Bi6SSe4Te4, sheet | DFT-PBEsol | conduction-band effective mass: 0.10 m0
monoclinic AgCuO2 (space group C2/m), biaxially strained by -2% in the (001) plane | DFT-PBE | atomic volume: 12.9 A^3/atom; vs measured: unstrained AgCuO2 (R-3m): volume 12.39 Å³/atom (diffraction)
GdPt4In (space group F-43m), +0.75% biaxial strain in the (001) plane | CHGNet 0.3.0 (machine-learned potential) | E_strain: 0.571 meV/atom | average in-plane normal stress (+ tensile, − compressive): 0.655 GPa
tetragonal Pb2ZnSSe2 (space group I-4m2) | MACE-MPA-0 (machine-learned potential) | atomic volume: 32.7 A^3/atom